MACE-MPA-0 (machine-learned potential) run on CaLaRh4Ge4 in P4/mmm, No. 123 finished: K_0 = 89 GPa
PBEsol run on K4TiVF10 in C2/m, No. 12 finished: cell volume per atom = 16.6 A^3/atom
rVV10 run on Ag2Se3 in R-3m finished: D(E) averaged from about 0.2 eV below to about 0.2 eV above E_F = 0.545 states/eV per atom
v2-sregTM run on MnCo2Ni4Pt in Fmm2, No. 42 finished: D(E) averaged from about 0.2 eV below to about 0.2 eV above E_F = 0.765 states/eV per atom, near-E_F spin polarization = -54.98 %, max. atomic spin moment m_s = 3.426 Bohr magnetons
HSE06 run on ordered CsCuCdSe1.5S0.5 in Cm, No. 8, +0.75% strain applied along the [100] axis finished: d_max from Cd to its first coordination shell = 2.704 Å, average strain perpendicular to the loading direction = -0.214 %
HSE06 run on Ruddlesden-Popper Ba4Zr3S10 in I4/mmm, No. 139, +3% strain applied along the [110] axis finished: calculated bandgap energy = 1.16 eV
SevenNet-0 (machine-learned potential) run on NaTi2Cl6 in P-31m, No. 162 finished: elastic constant C44 = 5.14 GPa, VRH Poisson's ratio = 0.405, longitudinal sound velocity v_l (polycrystalline) = 2.966 km s⁻¹, speed of sound (shear waves, polycrystal) = 1.187 km s⁻¹, Debye temperature from elastic constants = 138.2 K
WC run on CsNa2Au3Sb2 in R-3m, No. 166 finished: lowest Γ-point phonon frequency excluding acoustic modes (imaginary reported as negative) = 30.34 cm^-1
r2SCAN run on Fe3PO7 in R3m, on the lattice of Ni3PO7 finished: max. atomic spin moment m_s = 4.158 Bohr magnetons [observed: unstrained Fe3PO7 (rhombohedral, non-centrosymmetric, R3m): ordered moment = 4.3 μB (powder, for Fe)]
PBEsol run on MnCo2Ni9 in P4/mmm, No. 123 finished: D(E) averaged from about 0.4 eV below to about 0.4 eV above E_F = 1.244 states/eV per atom, near-E_F spin polarization = -55.66 %, Hill-averaged shear modulus G_H = 108.9 GPa, polycrystalline Young's modulus (Hill) = 280.7 GPa, elastic constant C11 = 309.7 GPa, elastic constant C12 = 176.6 GPa
LAK run on InB3NP3 in Pm, No. 6, pressure: 6 GPa finished: D(E) averaged from about 0.2 eV below to about 0.2 eV above E_F = 0.171 states/eV per atom
rVV10 run on C26H12Br4FeO2S12 in C2/c, No. 15, -1% biaxial strain parallel to (001) finished: D(E) averaged from about 0.4 eV below to about 0.4 eV above E_F = 0.115 states/eV per atom, near-E_F spin polarization = -40.70 %, max. atomic spin moment m_s = 3.636 Bohr magnetons, E_strained − E_unstrained = 0.216 meV/atom, average in-plane normal stress (+ tensile, − compressive) = -0.213 GPa
PET-OMAD-S (machine-learned potential) run on NbSi3C4 in Amm2, No. 38, pressure: 6 GPa finished: cell volume per atom = 11.0 A^3/atom
MACE-MPA-0+D3(BJ) (machine-learned potential) run on ordered CsRbTe0.5Se0.5 in P2_1/m, No. 11 finished: speed of sound (shear waves, polycrystal) = 1.364 km s⁻¹, Debye temperature from elastic constants = 124.2 K
PBEsol run on MgSnCl6 in P312, No. 149 finished: Debye temperature from elastic constants = 283.0 K
LDA run on In2AlTeSe2 in Cm, No. 8, -2% biaxial strain parallel to (001) finished: average electron effective mass = 0.14 m0
PBEsol run on Ga2NAs in R3m, No. 160 finished: cell volume per atom = 16.7 A^3/atom
PBEsol+SOC run on Fe5Al3 in Cmmm, No. 65 finished: magnetic moment per atom = 0.42 μB per atom
HSE06 run on ZnRh7 in Fm-3m, No. 225 finished: formation energy per atom = -0.14 eV/atom
PBEsol run on La2Ir4GaGe3 in P-4m2, No. 115, at the lattice parameters of La2Ir4GaSi3 finished: D(E) averaged from about 0.2 eV below to about 0.2 eV above E_F = 0.593 states/eV per atom
LAK run on Ag8Pd in P-3m1 (remark: doubtful: it includes the strain energy of another functional's geometry) finished: formation energy per atom = 0.04 eV/atom
mBEEF run on RuPtAl2 in Cmcm, No. 63 finished: D(E) averaged from about 0.4 eV below to about 0.4 eV above E_F = 0.304 states/eV per atom
r2SCAN+rVV10 run on IrPt2AgO6 in R3, No. 146 finished: formation energy per atom = -0.44 eV/atom
HSE06 run on Co2Ga2Se5 in P-3m1, No. 164, pressure: 1.5 GPa finished: near-E_F spin polarization = 100 %, max. atomic spin moment m_s = 1.392 Bohr magnetons
r2SCAN run on Fe2Ni7 in P-62m, No. 189 finished: D(E) averaged from about 0.2 eV below to about 0.2 eV above E_F = 0.807 states/eV per atom, near-E_F spin polarization = -65.50 %, max. atomic spin moment m_s = 2.973 Bohr magnetons
MACE-MPA-0 (machine-learned potential) run on BaPtTeS6 in P312 (remark: without LO-TO splitting) finished: maximum zone-center phonon frequency (no LO-TO splitting) = 340 cm^-1
HSE06 run on Mg2PbSnTe4 in P2/m, No. 10 finished: avg. NN distance at the Te site (6 neighbors) = 3.104 Å
SevenNet-0 (machine-learned potential) run on Mg4CoCu3 in P4/mmm finished: Hill-averaged shear modulus G_H = 27.39 GPa, polycrystalline Young's modulus (Hill) = 73.30 GPa, elastic constant C11 = 126.3 GPa, elastic constant C12 = 31.87 GPa, elastic constant C13 = 67.01 GPa, elastic constant C33 = 94.46 GPa
HSE06 run on ordered AgInS0.5Te1.5 in C2, No. 5, pressure: 6 GPa finished: cell volume per atom = 27.7 A^3/atom
HSE06+D3 run on C4H20Cl6Ir2O6 in P-1 finished: calculated bandgap energy = 3.73 eV
SCAN run on ordered Si0.5Ge0.5S2 in I-4, No. 82, -3% biaxial strain parallel to (100) finished: average electron effective mass = 0.91 m0
PET-MAD-S 1.6+D3(BJ) (machine-learned potential) run on C5H5I3GaN in P2_1/c, No. 14 finished: cell volume per atom = 18.8 A^3/atom